DFT results

Formula & Symmetry & Case & Method & Remark & Result & measured \\
\hline
orthorhombic LaNiB3O7(001) slab & Cmme, no. 67 & half a plane of B termination above 2 B and 5 O & r2SCAN+U & - & magnetization integrated within the sphere around each topmost Ni atom 1.67 μ_B & - \\
SrLaMgTaO6 & Pc & Mg vacancy & r2SCAN with HSE06 band edges & - & (-/2-) charge transition level above the VBM 1.29 eV; (-/2-) charge transition level below the CBM 4.51 eV & - \\
pyrite-type SnO2 & Pa-3, no. 205 & native oxygen interstitial, growth conditions giving the lowest defect formation energy & r2SCAN with HSE06 band edges & - & midgap formation energy 4.37 eV & - \\
rhombohedral Mn3WO6 & R-3, no. 148 & - & r2SCAN+U & - & atomic volume 11.9 Å³ per atom & volume = 11.96 Å³/atom (diffraction) \\
tetragonal EuSnP & P4/nmm, no. 129 & neutral vacant phosphorus site, μ_P at the P-rich limit & r2SCAN+rVV10 & - & E_f (unrelaxed) 2.15 eV; total magnetic moment change ΔM 0.7 μ_B & - \\
tetragonal Ba2MgSi2O7(100) slab & - & O termination above Ba, from the bulk band edges & r2SCAN meta-GGA & - & E_vac − E_VBM 6.72 eV & - \\
rhombohedral Cs2LiScCl6 & R-3m, no. 166 & antisite scandium on the lithium sublattice & r2SCAN+rVV10 with HSE06 band edges & further charges may be stable & no. of unpaired e⁻ (charge +2) 0.00; no. of unpaired e⁻ (charge +1) 1 & - \\
HoAsO4 & I41/amd & interstitial O, in the growth that favours it most & r2SCAN with HSE06 band edges & - & midgap formation energy 3.28 eV & - \\
orthorhombic SrCuScS3 & Cmcm, no. 63 & hydrogen in an interstitial position, growth conditions giving the lowest defect formation energy & r2SCAN with HSE06 band edges & - & formation energy at the VBM for charge state +1 0.76 eV; formation energy at the VBM for charge state -1 3.79 eV & - \\
tetragonal Mg2TeSe & I-42d, no. 122 & vacant magnesium site & HSE06 hybrid DFT & - & (2+/0) charge transition level above the VBM 0.82 eV; (2+/0) charge transition level below the CBM 2.45 eV; (0/-) charge transition level above the VBM 1.28 eV; (0/-) charge transition level below the CBM 1.99 eV; (-/2-) charge transition level above the VBM 1.55 eV; (-/2-) charge transition level below the CBM 1.71 eV & - \\
orthorhombic SrHfO3(001) slab & Cmcm, no. 63 & Sr2O2 termination above O, from the bulk band edges & HSE06 hybrid DFT & - & EA -0.59 eV & - \\
orthorhombic WO2Cl2 & Pmc2_1, no. 26 & sulfur substituting for chlorine & r2SCAN+rVV10 with HSE06 band edges & further charges may be stable & FWHM at 300 K of the luminescence from hole capture by a centre of charge -1 0.56 eV & - \\